Calculated properties

formula  symmetry  case  functional  remark  result  experiment
AsP  Cmc2₁  -  r2SCAN+D4  -  incompressibility 32 GPa  -
sulvanite Cu3VS4  P-43m  -  r2SCAN+rVV10  -  net magnetic moment μ 0.0 μ_B/atom  -
SrNiO2  Cmcm  -  r2SCAN+U  -  G 60 GPa; Young's modulus (Y) 153 GPa  -
SnSm₃LiSe₃S₄  P6₃  -  r²SCAN  4f moments left out  net magnetic moment μ 0.0 μ_B/atom  -
AlTeI  Pbca  -  r²SCAN  with a line 87% as strong at 275 cm⁻¹  strongest IR peak position 288 cm^-1  -
Sc₃C₄  Cmcm  -  r²SCAN  -  enthalpy of formation -0.6 eV atom⁻¹  -
NaBiCl4  P2/c  -  r2SCAN+rVV10  -  theoretical min. direct gap 3.92 eV  -
zircon-type yttrium orthoarsenate  I4₁/amd  temperature: 300  r²SCAN  -  c-axis lattice thermal conductivity at 300 K from the Boltzmann transport equation with r2SCAN 18.04 W/(m K); r2SCAN lattice thermal conductivity to linear CTE ratio κL/α at 300 K 3.54 MW/m  -
Fe3Pt2  I4/mmm  -  r²SCAN  -  maximum magnetic moment on an individual atom 3.32 μB; magnetization 1.74 T; abs(P(EF)) 54 %; energy of the lowest non-ferromagnetic order relative to the ferromagnetic state 43 meV per magnetic atom  -
(123̄2)-oriented AlCoSi₆ surface  R3̄  non-spin-polarized  r²SCAN  -  electron work function 4.6 eV  -
Cu₃TlS₂  C2/m  -  HSE06  -  theoretical min. direct gap 1.32 eV  -
(001)-oriented Y₂Ca₂LiAsS₄ surface  C2/m  -  r2SCAN+rVV10  -  surface formation energy 0.7 J/m^2  -
HfLuN₂  I4₁/amd  -  r²SCAN  -  net magnetic moment μ 0.0 μ_B/atom  -
Sr4TiTa3O12  Im-3m  -  r2SCANh  -  theoretical electronic band gap 0.0 eV  -
(101̄1)-oriented BeTaSi surface  P6₃/mmc  -  r²SCAN  -  surface formation energy 1.6 J/m^2  -
ZnTiN₂ (zinc titanium nitride)  P3m1  -  r2SCANh  -  theoretical min. direct gap 2.32 eV; ρ_calc 5.57 g/cm3; energy relative to competing phases 45 meV atom⁻¹  -
GaPdLi  P3̄m1  -  r²SCAN  -  enthalpy of formation -0.6 eV atom⁻¹  -
V₂BrClF₄  P2/m  temperature: 300  HSE06+D3  -  four-phonon scattering fraction for heat-carrying phonons at 300 K (BTE, HSE06) 11.3 %; HSE06 BTE mean free path Λ50 at 50% thermal conductivity accumulation at 300 K 14.4 nm  -
VGe₂ (vanadium digermanide)  I4/mmm  -  r²SCAN  -  incompressibility 145 GPa  -
Ti₅ZrN₆  C2/m  -  r²SCAN  -  V/N 10 Å³/atom  -
Hf₇Pb₂O₁₆  R3̄  -  HSE06  -  theoretical electronic band gap 4.5 eV  -
VLi₂O₃  C2/m  -  r2SCANh  -  enthalpy of formation -2.6 eV atom⁻¹  -
monoclinic ZrO2  P21/c  -  G0W0@r2SCAN  -  theoretical G0W0 band gap to which the spectrum is shifted 5.57 eV; theoretical G0W0 band gap 5.57 eV  band gap 5.5 eV
Hf₂LuB₂N₂  R3̄m  -  optB86b-vdW  -  net magnetic moment μ 0.0 μ_B/atom  -